Computed values

1. Na2Fe2OSe2 (I4/mmm, #139), (100)-oriented surface, 10.0 Å thick film: DFT (PBEsol) surface formation energy 0.59 J/m2
2. Y4ScS4 (I4/m, #87): DFT (r2SCAN) density of electronic states g(E) within roughly 0.4 eV on either side of the Fermi level 0.559 states/eV per atom
3. Ba2La2SbAs (Cmcm, #63): vdW-DF3-opt2 density of electronic states g(E) within roughly 0.4 eV on either side of the Fermi level 1.052 states/eV per atom
4. CrB-type niobium monoboride, (100)-oriented surface, 9.8 Å thick film: SCAN+rVV10 density of electronic states g(E) within roughly 0.2 eV on either side of the Fermi level 0.458 states/eV per atom
5. BaAu4As2 (C2/m, #12), (010)-oriented surface, 13.2 Å thick film: DFT (PBEsol) (remark: doubtful: this method may have relaxed the cell to another structure than the given one) density of electronic states g(E) within roughly 0.2 eV on either side of the Fermi level 0.355 states/eV per atom
6. CoAu2AgIn (P3m1, #156): DFT (PBEsol) incompressibility 120 GPa
7. TaTi4C5 (I4/m, #87): DFT (r2SCAN) a 6.892 Å, c 4.356 Å
8. OsHCl6 (C2/m, #12): DFT (LDA) magnetic moment 0.00 μB per atom
9. PdNiTe (Pnma, #62), (010)-oriented surface, 5.6 Å thick film: TM density of electronic states g(E) within roughly 0.2 eV on either side of the Fermi level 0.702 states/eV per atom
10. MgAgCu2 (I-4m2, #119), (100)-oriented surface, 9.6 Å thick film: DFT (r2SCAN) work function φ 3.95 eV
11. HfNbAg, (100)-oriented film, ≈8 Å thick, Ag → Li substitution at the outermost Ag sites: DFT (PBEsol) density of electronic states g(E) within roughly 0.2 eV on either side of the Fermi level 0.866 states/eV per atom
12. Ca4PdAu2Ag (R-3m, #166): PET-OMat-S (machine-learned potential) V/N 24.1 Å^3/atom
13. Sc2Ti2Ge2N (I4/mmm), (100) surface, 10.0 Å film: DFT (LDA) density of electronic states g(E) within roughly 0.2 eV on either side of the Fermi level 0.928 states/eV per atom
14. In5GaAs2Sb4 (P1, #1), substitutional N on the As site, site fraction 1/6: PBE0 (remark: doubtful) calculated max. energy gap near EF 0.398 eV, calculated E_LUMO − E_HOMO 0.398 eV
15. Hf2CSi (P63/mmc), (11-20) surface, 6.5 Å film: DFT (LDA) (remark: doubtful) density of electronic states g(E) within roughly 0.2 eV on either side of the Fermi level 0.579 states/eV per atom
16. Ir2CoGa4 (R-3m, #166): GAM density of electronic states g(E) within roughly 0.4 eV on either side of the Fermi level 0.582 states/eV per atom
17. HfZrSe2Te2 (P-3m1, #164), neutral Te-on-Se antisite defect (next to 3 Hf), simulation box of 48 atoms: MVS density of electronic states g(E) within roughly 0.4 eV on either side of the Fermi level 0.102 states/eV per atom
18. Sc5ZrRu6 (C2/m, #12): DFT (PBEsol) density of electronic states g(E) within roughly 0.4 eV on either side of the Fermi level 0.810 states/eV per atom
19. TaPt4Se7Te3 (P3m1): r2SCAN+D3(BJ) a 3.771 Å, c 27.85 Å
20. Sr3Si2As4 (C2/c, #15), (001)-oriented surface, 12.4 Å thick film: DFT (PBEsol) IP 4.23 eV
21. Zn2SnGeAs4 (I-4): r2SCAN+D3(BJ) calculated Eg 0.57 eV
22. Sn2S2SeTe (Pm, #6), 2D sheet, 1 monolayer: HSE06+D3(BJ) calculated Eg 0.52 eV
23. ZrS2I2, sheet: DFT (r2SCAN) calculated max. energy gap near EF 1.797 eV, calculated E_LUMO − E_HOMO 1.797 eV
24. 2H-TaSe2 (P63/mmc): HSE06+D3(BJ) density of electronic states g(E) within roughly 0.4 eV on either side of the Fermi level 0.545 states/eV per atom
25. Pt3Cu4 (I4/mmm, #139), (100)-oriented surface, 5.5 Å thick film: hybrid DFT (HSE06) (remark: doubtful: it includes the strain energy of another functional's geometry) surface formation energy 1.70 J/m2
26. CaYAuGe (F-43m, #216), (110)-oriented surface, 7.5 Å thick film: DFT (LDA) (remark: doubtful: it includes the strain energy of another functional's geometry) surface formation energy 1.10 J/m2
27. rock-salt vanadium(III) nitride (Fm-3m, #225): DFT (r2SCAN) V/N 8.6 Å^3/atom; vs measured: volume 8.77 Å³/atom (diffraction)
28. SnHg3S4 (I-42m, #121): DFT (LDA) harmonic mean of the directional hole effective masses 0.891 m_0
29. Sc4Pt2PdAg (R-3m, #166), neutral Ag-site vacancy, pure-element reservoirs, 32-atom supercell: BEEF-vdW (remark: doubtful: it includes the strain energy of another functional's geometry) E_f 0.47 eV
30. InAlPSb (R3m), (11-20) surface, 8.4 Å film: DFT (LDA) electron affinity χ 4.14 eV
31. Co5Ag2Cu (P3m1, #156): DFT (PBEsol) incompressibility 181 GPa
32. Ta4N5, (100)-oriented film, ~14 Å thick: DFT (r2SCAN) work function φ 2.87 eV